Simulation summary

BaCa2Zn2CdIn [R-3m], 2 + 2 superlattice; DFT (r2SCAN); volume per atom: 30.0 Å^3/atom
orthorhombic intermetallic TaRh2Ni [Amm2, #38]; PET-OMat-S (machine-learned potential); E_f: -0.52 eV/atom
rhombohedral ordered AgInSe0.5S0.5Te [R3m, #160], (1,1) superlattice; MACE-MPA-0 (machine-learned potential); isotropic shear modulus μ (Hill approximation): 8.40 GPa; VRH Young's modulus: 23.60 GPa; elastic stiffness constant C11: 56.71 GPa; elastic stiffness constant C12: 40.36 GPa; elastic stiffness constant C13: 31.10 GPa; elastic stiffness constant C33: 55.18 GPa
B1 zirconium monocarbide; PET-MAD-S 1.6 (machine-learned potential); volume per atom: 13.2 Å^3/atom [measured: volume 12.98 Å³/atom (298 K, diffraction)]